CaPbHf2O6 (Imm2)
functional: BLYP
hole effective mass (harmonic mean over directions): 1.847 m0

BeZnGe2As4 (I-4), +0.5% uniaxial strain along [110]
functional: SevenNet-l3i5+D3(BJ) (machine-learned potential)
E_strain: 0.124 meV per atom
longitudinal stress in uniaxial tension (+) or compression (−): 0.374 GPa

HfZrN2Se (C2/m)
functional: GGA-PBEsol
polycrystalline longitudinal sound velocity: 5.729 km s⁻¹
polycrystalline transverse sound velocity: 3.165 km s⁻¹
Debye characteristic temperature from elastic data: 427.3 K

Au4Pb4Bi3Sb (P-43m)
functional: HSE
formation enthalpy: -0.1 eV/atom

PbCdSnS3 (P3m1), -0.75% biaxial strain in the (0001) plane
functional: HSE
frequency of the lowest Γ-point optical mode (negative values denote imaginary frequencies): 43.41 cm⁻¹

SrPbCd2O2S2 (P3m1)
functional: rVV10
incompressibility: 62 GPa

CoRu2Cu (P4/mmm)
functional: GGA-PBEsol
net spin moment: 0.2 μB per atom

Au4Ag2ZnCd (I4/mmm), +3% uniaxial strain along [110], other dimensions held
functional: GGA-PBEsol
density of states within about 0.2 eV of the Fermi energy: 0.293 states/eV per atom
E_strain: 6.441 meV per atom
longitudinal stress in uniaxial tension (+) or compression (−): 3.966 GPa

GaSeS (Pmna)
functional: PET-MAD-S 1.6 (machine-learned potential)
formation enthalpy: -0.6 eV/atom

SrIrZn2 (R3m), -3% biaxial strain in the (0001) plane
functional: SG4
frequency of the lowest Γ-point optical mode (negative values denote imaginary frequencies): 50.20 cm⁻¹

Na2TiO3 (C2/c)
functional: DD-RSH-CAM
theoretical bandgap: 7.8 eV

InAl5As6 (C222)
functional: LDA
theoretical E_g^dir: 1.322 eV

In5P4As (R3m)
functional: r²SCAN
formation enthalpy: -0.4 eV/atom

CsCo2P2 (I4/mmm), -1.6% uniaxial strain along [001]
functional: GGA-PBEsol
remark: without LO-TO splitting
top zone-centre optical mode: 400 cm⁻¹

MnFe2Ni (I4/mmm), +2% biaxial strain in the (001) plane
functional: r²SCAN
remark: doubtful: it relaxed to a cell whose proportions differ from the given one's by over 8%
net spin moment: 2.4 μB per atom

Pt2Al (Fm-3m)
functional: HSE
average volume per atom: 16 Å³/atom

TiSTe (P63mc)
functional: LDA
density of states within about 0.2 eV of the Fermi energy: 0.484 states/eV per atom

Sc3As2 (R-3m)
functional: r²SCAN
formation enthalpy: -1.0 eV/atom

Na6OTe2 (P-3m1)
functional: PBEsol+D4
frequency of the lowest Γ-point optical mode (negative values denote imaginary frequencies): 44.53 cm⁻¹
average ε_∞: 5.037
static refractive index n(0) averaged over directions: 2.244
optical anisotropy Δn (n_e − n_o): 0.042

Sn2ZrSe6 (R-3), -1.2% biaxial strain in the (0001) plane
functional: rVV10
remark: without LO-TO splitting
top zone-centre optical mode: 226 cm⁻¹

TlSrFCl2 (P21/m)
functional: rev-vdW-DF2
formation enthalpy: -2.4 eV/atom

Ti3InB (Pm-3m)
functional: PET-OMat-S (machine-learned potential)
formation enthalpy: -0.4 eV/atom

SrMgNI (P-6m2)
functional: HSEsol
theoretical E_g^dir: 2.320 eV

Ga5As4Sb (I-4)
functional: MS0
remark: doubtful: it includes the strain energy of another functional's geometry
formation enthalpy: -0.3 eV/atom

Zr2VC3 (I4/mmm)
functional: LDA
theoretical bandgap: 0.0 eV

IrPtSn4 (P4/mmm), +1.6% biaxial strain in the (001) plane, other dimensions held
functional: GGA-PBEsol
theoretical bandgap: 0.0 eV

Hf2WPd (P4/mmm), +3% uniaxial strain along [110]
functional: BEEF-vdW
density of states within about 0.2 eV of the Fermi energy: 0.727 states/eV per atom
Fermi-surface average of v_F: 4.083 10⁵ m/s
E_strain: 9.506 meV per atom
longitudinal stress in uniaxial tension (+) or compression (−): 5.288 GPa

WSi2C3 (Imm2), -0.75% uniaxial strain along [001]
functional: PET-OMat-S (machine-learned potential)
frequency of the lowest Γ-point optical mode (negative values denote imaginary frequencies): 146.0 cm⁻¹

Ti2W (I4/mmm), +1.5% biaxial strain in the (001) plane
functional: EAM (force field)
average volume per atom: 17 Å³/atom

Sr2CuInO3S (P4/nmm), +0.8% biaxial strain in the (001) plane
functional: HSE
theoretical E_g^dir: 1.972 eV
E_strain: 1.202 meV per atom
average in-plane stress (σ_xx + σ_yy)/2 (tensile > 0): 1.460 GPa
lab value: unstrained Sr2CuInO3S (P4/nmm): band gap = 2.29 eV (powder, diffuse reflectance)

MgTiPd2 (Fm-3m)
functional: LDA
density of states within about 0.2 eV of the Fermi energy: 0.854 states/eV per atom
Fermi-surface average of v_F: 3.776 10⁵ m/s

SrCaAu2Zn (Imm2), +2% uniaxial strain along [001], other dimensions held
functional: PET-MAD-S 1.6 (machine-learned potential)
remark: without LO-TO splitting
top zone-centre optical mode: 151 cm⁻¹